{"compound": "GaPdNiBa", "space_group": "P2/m, No. 10", "system": "(1,1) superlattice", "method": "r²SCAN", "calculated band gap [eV]": 0.00}
{"compound": "elemental chromium", "space_group": "Im3̄m, No. 229", "method": "r²SCAN", "calculated band gap [eV]": 0.00, "observed": "band gap 0 eV (a metal, no gap)"}
{"compound": "GdErB3C2", "space_group": "Amm2", "system": "1 + 1 superlattice", "method": "mBEEF", "calculated band gap [eV]": 0.00}
{"compound": "Zr₈TeSe₂S", "space_group": "Cm, No. 8", "system": "(1,1) superlattice", "method": "r2SCAN+SOC", "calculated band gap [eV]": 0.00}
{"compound": "PdCoLa₂Ge₄Si₂", "space_group": "P4mm, No. 99", "system": "(2,2) superlattice", "method": "HISS+SOC", "calculated band gap [eV]": 0.00}
{"compound": "Al₃PtCo₂", "space_group": "P4/mmm, No. 123", "method": "r²SCAN", "calculated band gap [eV]": 0.00}
{"compound": "In₂As₂TeSSe₄", "space_group": "P3m1, No. 156", "system": "(1,1) superlattice", "method": "M08-HX", "calculated band gap [eV]": 2.69}
{"compound": "Pb₃In₃Ir₄", "space_group": "P2/m, No. 10", "system": "(1,1) superlattice", "method": "HISS+SOC", "calculated band gap [eV]": 0.00}
{"compound": "Hg3ZnS2Te2", "space_group": "P3m1", "method": "AM05", "calculated band gap [eV]": 0.00}
{"compound": "AlFe₂Ti", "space_group": "P4/mmm, No. 123", "method": "WC", "calculated band gap [eV]": 0.00}
{"compound": "Al₂YLaO₆", "space_group": "P4/mmm, No. 123", "system": "(1,1) superlattice", "method": "DSH", "calculated band gap [eV]": 5.52}
{"compound": "Al₂Y₃Mg", "space_group": "P4/mmm, No. 123", "method": "LDA", "calculated band gap [eV]": 0.00}
{"compound": "vanadium disilicide", "space_group": "I4/mmm, No. 139", "method": "LDA+SOC", "calculated band gap [eV]": 0.00, "observed": "VSi2 (P6222): band gap 0 eV (a metal, no gap)"}
{"compound": "tungsten hemiboride", "space_group": "Pbcn, No. 60", "method": "MS2", "calculated band gap [eV]": 0.00, "observed": "W2B (I4/mcm): band gap 0 eV (a metal, no gap)"}
{"compound": "powellite (calcium molybdenum oxide)", "method": "MVS", "calculated band gap [eV]": 3.92, "observed": "band gap 3.79 eV (tetragonal scheelite, powder, UV-vis diffuse reflectance)"}
{"compound": "PtCoO2", "space_group": "R-3m", "method": "vdW-DF3-opt2", "calculated band gap [eV]": 0.00, "observed": "band gap 0 eV (delafossite 3R, metallic, no gap)"}